Crystal & Space group & System & Theory & Volume [Å³ per atom] & observed \\
\hline
CsRaLaMoO$_6$ & F-43m & - & HSE & 16.3 & - \\
Sr$_3$ScInSb$_4$ & P2$_1$2$_1$2$_1$ & - & r²SCAN & 35.1 & - \\
thulium(III) sulfide (Tm$_2$S$_3$) & C2/m & - & r²SCAN & 29.9 & Tm2S3 (R-3c): volume 24.11 Å³/atom (diffraction) \\
NaTiHg & Pmmn & - & r²SCAN & 22.4 & - \\
BeMnAl$_2$O$_6$ & P2$_1$/c & - & HSE & 8.4 & - \\
Pb$_3$TiO$_4$ & Pnma & - & r2SCAN+U+rVV10 & 17.1 & - \\
Zn$_3$GeO$_5$ & Pmn2$_1$ & - & r²SCAN & 12.8 & - \\
Sc$_2$SnO$_5$ & P-1 & no spin & r²SCAN & 12.0 & - \\
K$_4$ZnTe$_3$ & P2$_1$/m & no spin & r²SCAN & 40.8 & - \\
Dy$_2$Mn$_3$Si$_5$ & P4/mnc & - & r²SCAN & 15.4 & - \\
Cs4CuSb3 & P21 & - & r²SCAN & 45.5 & - \\
SrTi2H6 & P63/mmc & - & r²SCAN & 9.6 & - \\